First-principles data

HSE06 run on zinc-blende InP [F-43m], -1% uniaxial strain along [111] finished: computed E_g = 1.31 eV; vs experimental value: unstrained InP (zincblende, F-43m): band gap = 1.34 eV (300 K, direct)
PBE0@PBE run on tetragonal barium peroxide, biaxially strained by +1.2% in the (001) plane finished: computed E_g = 4.60 eV
r2SCAN run on hcp rhenium, biaxially strained by -2.4% in the (0001) plane finished: computed E_g = 0.00 eV; vs experimental value: unstrained Re (P63/mmc): band gap = 0 eV (a metal, no gap)
LDA run on NaCl-type strontium selenide finished: computed E_g = 1.90 eV; vs experimental value: optical gap = 3.73 eV (NaCl type, 300 K, absorption edge)
PW91 run on tetragonal yttrium dicarbide, uniaxial ε_[001] = -3%, ε_⊥ = 0 finished: computed E_g = 0.00 eV; vs experimental value: unstrained YC2 (CaC2 type (C11a), body-centred tetragonal, I4/mmm): band gap = 0 eV (a metal, no gap)
LDA run on rock-salt sodium chloride, constrained to the AgCl lattice finished: computed E_g = 5.34 eV; vs experimental value: unstrained NaCl (rock-salt, Fm-3m): band gap = 8.5 eV (approximate)
LDA run on Heusler TiCu2Al finished: computed E_g = 0.00 eV
GW (G0W0 from PBE) run on NaLi2Sb [Fm-3m], at 5 GPa finished: computed E_g = 1.58 eV